Calculated properties

DFT-r2SCAN run on KCu3S2 (No. 12) finished: lattice constant a = 14.536 Å, unit-cell parameter b = 3.875 Å, unit-cell parameter c = 8.258 Å, β = 113.05 degrees; vs measured: a = 14.773, b = 3.946, c = 8.182 Å (single crystal, X-ray diffraction, on the paper's own axes)
LAK run on kesterite CZGeSe finished: average volume per atom = 23.0 A^3/atom; vs measured: Cu2ZnGeSe4 (I-42m): volume = 21.73 Å³/atom (diffraction)
r²SCAN+U+rVV10 run on haydeeite (Cu3Mg(OH)6Cl2) finished: formation energy per atom = -1.25 eV per atom
PBE0 run on monoclinic sodium nickel dioxide finished: formation energy per atom = -1.36 eV per atom
HSEsol run on wolframite-type manganese(II) molybdate finished: spin moment of manganese = 4.09 Bohr magnetons
HSE06+D3 run on Ni2HfGa (No. 225) finished: lattice constant a = 5.955 Å; vs measured: a = 6.045 Å (diffraction)
DFT-r2SCAN run on β-K2SO4-type thallous selenate finished: bulk elastic modulus = 24 GPa
BLYP run on cubic tricobalt tetraoxide finished: shear modulus (isotropic average) = 85.5 GPa, isotropic Young's modulus = 223 GPa, isotropic transverse contraction ratio = 0.303, C11 = 284 GPa, C12 = 142 GPa, C13 = 142 GPa; vs measured: shear modulus = 83.7 GPa (polycrystal, 295 K, resonant ultrasound spectroscopy), Young's modulus = 219 GPa (polycrystal, 295 K, resonant ultrasound spectroscopy), Poisson's ratio = 0.308 (polycrystal, 295 K, resonant ultrasound spectroscopy)
vdW-DF2 run on stannite Cu2CdSnSe4 (I-42m) finished: lattice constant a = 6.111 Å, unit-cell parameter c = 11.994 Å; vs measured: a = 5.832 Å (tetragonal)
DFT-PBEsol run on Bi2Mo2O9 (P21/c) finished: lattice constant a = 11.811 Å, unit-cell parameter b = 10.797 Å, unit-cell parameter c = 16.734 Å, β = 134.54 degrees
MS2 run on BaSn2S5 (No. 56) finished: formation energy per atom = -0.96 eV per atom
HSEsol run on hexagonal rhenium diboride finished: lattice constant a = 2.876 Å, unit-cell parameter c = 7.420 Å; vs measured: a = 2.899 Å (hexagonal ReB2, synchrotron powder XRD)